Calculated properties

With r2SCAN, we obtain for Be$_5$Al$_6$O$_{14}$ (P2$_1$) a theoretical E$_g$^dir of 6.78 eV.
Calculations on PbSnGe$_2$Te$_4$(11$\bar{2}$0) surface (R3m) with r2SCAN yield a surface energy γ of 0.3 J m⁻².
With strained cells' levels (r²SCAN, without spin-orbit coupling), we obtain for ZnSiAsP (I2$_1$2$_1$2$_1$) an electron deformation potential of 1.9 eV.
Calculations on FeCo$_2$Ni$_3$ (Cmmm) with PBEsol yield an intrinsic (phonon-limited) resistivity along the easy transport direction at 300 K of 2.12 μΩ cm, an average current spin polarisation with electron–phonon scattering alone of 95 %, an unsigned mean current spin polarisation with phonon scattering alone of 95 % and a highest spin polarisation of the phonon-limited conductivity along any direction of 96 %.
With r²SCAN+D4, we obtain for TiGeTe$_3$ (R3m) (remark: the magnetic order is undecided) a total magnetic moment per atom of 0.0 μB per atom.
With r²SCAN+rVV10, for one domain at 0 K, we obtain for Mn$_2$TeS (Pmn2$_1$) an abs(d$_{33}$) of 10.5 pC/N.
Calculations on CuAuSiTe3 (Cm) with r2SCAN yield a volume per atom of 28 Å3/atom.
With HSE06, we obtain for Tl$_2$HgS$_4$ (I$\bar{4}$2m) a theoretical bandgap of 1.1 eV.
Calculations on Sb$_2$Te$_3$ (Pnma) (non-spin-polarized) with r²SCAN+rVV10 yield a theoretical bandgap of 0.5 eV. Measurements on Sb2Te3 (rhombohedral, R-3m) find a band gap of 0.3 eV.
Calculations on Ru$_4$AlGe$_3$ (P4/mmm) with phonons alone in r²SCAN, at 300 K yield an electron mean free path λ at 300 K (r2SCAN, with any SOC correction) of 18.0 nm and a ρ$_{ph}$(300 K) of 7.80 μΩ cm.
Calculations on Na$_6$LaSb$_3$ (R$\bar{3}$m) with HSE06 yield a theoretical bandgap of 1.1 eV.
Calculations on CuTaMoO$_6$ (C2) (non-spin-polarized) with r2SCAN yield a formation energy per atom of -2.1 eV atom⁻¹.
With r²SCAN with the gap of HSE06, with independent particles, we obtain for ScMgRhSn (F-43m) (gap: HSE06, wavelength: 365, period: 100, width: 35, height: 150) a real part of the film's complex refractive index at 365 nm of 4.09 and an extinction coefficient k of the film at 365 nm of 2.43.
With HSE06, we obtain for Mg$_3$Al$_2$Sb$_4$ (P$\bar{3}$m1) a formation energy per atom of -0.2 eV atom⁻¹.
With r²SCAN+rVV10, we obtain for DyAgSe$_2$ (I4$_1$md) (remark: 4f levels left out) a theoretical bandgap of 1.0 eV.
Calculations on Lu$_2$Hf$_5$N$_8$ (I4/mmm) with r2SCAN yield a minimum plasma energy over polarizations of 4.77 eV, an ω$_p$,mid/ω$_p$,max (principal values) of 1, a planar-surface α$_s$ of 50 %, a luminous transmittance in daylight (10 nm film) of 88 %, a quasi-static Q$_{LSPR}$ (−ε$_1$/ε$_2$) at 633 nm of 0.00 and a R(633 nm) of 8 %.
Calculations on CoNiPt(010) surface (Ama2) with r2SCAN yield a surface energy γ of 1.9 J m⁻².
Calculations on In$_3$As$_2$P (I$\bar{4}$m2) with evGW0 yield a theoretical bandgap of 0.7 eV. When In3As2P (alloy, F-43m) is measured, the band gap is 0.7 eV (0 K, transmission edge and photoluminescence).
With r2SCAN, we obtain for CuBe$_3$Al$_2$ (P6$_3$/mmc) a formation energy per atom of -0.1 eV atom⁻¹.
Calculations on Sc$_2$CuN (P4/mmm) with PBEsol yield an intrinsic (phonon-limited) resistivity along the easy transport direction at 300 K of 16.96 μΩ cm, a resistivity anisotropy ρ$_{max}$/ρ$_{min}$ of 35.41, a phonon-limited electrical resistivity at 77 K from the Ziman formula of 2.08 μΩ cm, a phonon-limited (1/ρ)(dρ/dT) at T = 300 K of 0.432 % per K, a Drude scattering time τ at 300 K of 17.1 fs and an unscreened plasma energy ħω_p calculated with the PBEsol functional of 3.38 eV.
Calculations on rock-salt PbS with HSEsol yield an ε$_{inf}$ of 14.64, a frequency of the lowest Γ-point optical mode of 59 cm⁻¹ and a highest optical phonon frequency for q → 0 including the nonanalytic term of 227 cm⁻¹. In experiments on it, the electronic permittivity is 17 (298 K).
Calculations on alpha-NaSbS$_2$ with r²SCAN+rVV10 yield a bulk modulus K of 30 GPa.
With r²SCAN+rVV10, we obtain for CdIn$_6$Sb$_4$Se$_4$ (F$\bar{4}$3m) a formation energy per atom of -0.4 eV atom⁻¹.
Calculations on Y$_2$O$_2$Te (I4/mmm) with r2SCAN yield a formation energy per atom of -3.3 eV atom⁻¹.